First-principles data

When Hg substituting for Al (next to 8 Al, 1 Nb and 3 Ta) in monoclinic Al6NbTa (space group C2/m) (1 of 18 replaced) is calculated with GGA-PBEsol, the a is 9.448 angstrom, the lattice parameter b is 3.837 angstrom, the c-axis length is 7.673 angstrom, the average bond length at the dopant site (12 nearest neighbors) is 2.858 angstrom and the volumetric strain based on volume per atom is 1.434 %. When the (001) facet of B1 lutetium nitride (film 11.7 angstroms in thickness) is calculated with GGA-PBEsol, the nearest-neighbor distance averaged over all atoms is 2.286 angstrom, the film thickness measured between the outermost atomic centers is 9.278 angstrom and the shortest nearest-neighbor distance is 2.266 angstrom. When a neutral Mg-site vacancy in tetragonal ZnMgO2 (space group P-4m2) (32-site supercell, all Δμ = 0 relative to the elemental phases) is calculated with SevenNet-l3i5+D3(BJ) (machine-learned potential), the energy of formation is 8.25 eV. We ran rev-vdW-DF2 on In2TeSe (space group P63mc) and found that its frequency of the lowest Γ-point optical mode (negative values denote imaginary frequencies) is 18.56 1/cm. When the (110) facet of α-thorium (film 10.5 angstroms in thickness) is calculated with r²SCAN, the nearest-neighbor distance averaged over all atoms is 3.480 angstrom, the film thickness measured between the outermost atomic centers is 8.635 angstrom and the shortest nearest-neighbor distance is 3.470 angstrom. When the (100) facet of tetragonal ZrOSe (space group P4/nmm) (film 7.3 angstroms in thickness) is calculated with GGA-PBEsol, the computed lowest direct bandgap is 1.132 eV. We ran AM05 on Si substituting for B (site 1 of 4) in rhombohedral B12AsP (space group R3m) (1 of 48 replaced) (remark: doubtful: it includes the strain energy of another functional's geometry) and found that its substitution energy E_sub is 3.80 eV. When the (100) surface of HfZrO4 (space group C2/m) (11.8 Å film) is calculated with GGA-PBE (remark: doubtful: the cell's symmetry or starting geometry may have kept it from a lower structure), the surface energy γ is 0.85 J/m^2. We ran GGA-PBEsol on Cd substituting for Ga in a sheet of Al3Ga2InTe6 (1 of 6 replaced) (remark: doubtful) and found that its E_vac − EF is 4.73 eV. When a neutral C self-interstitial in trigonal AlNbTiC (space group P-3m1) (32-site supercell, all Δμ = 0 relative to the elemental phases) is calculated with r²SCAN, the energy of formation is 1.44 eV. We ran r²SCAN on trigonal hafnium ditelluride (HfTe2) (space group P-3m1) and found that its computed electronic band gap is 0.00 eV. When undoped HfO2 (P21/c) is measured, the band gap is 5.9 eV. We ran WC on a neutral Hf-site vacancy in rutile hafnium oxide (24-atom host supercell) and found that its computed largest eigenvalue gap in the neighborhood of the Fermi level is 3.611 eV and its computed energy gap between occupied and unoccupied states is 0.000 eV. When the (10-10) facet of rhombohedral Ti2CO (space group R-3m) (film 4.3 angstroms in thickness) is calculated with GGA-PBEsol, the E_vac − EF is 4.15 eV. We ran GGA-PBE on a neutral Li interstitial in LiC (space group Immm) (under -1% of biaxial strain in the (001) plane, 64-atom cell) and found that its largest displacement of a host atom is 0.202 angstrom. When a neutral N self-interstitial in orthorhombic MoNbN2 (space group Pmm2) (32-site supercell, all Δμ = 0 relative to the elemental phases) is calculated with r²SCAN (remark: doubtful: the cell, or its vacuum, may be too small for this result), the energy of formation is 3.13 eV. When the (11-20) surface of GaAlN2 (space group P3m1) (7.9 Å film) is calculated with LDA (remark: doubtful: it includes the strain energy of another functional's geometry), the surface energy γ is 2.21 J/m^2.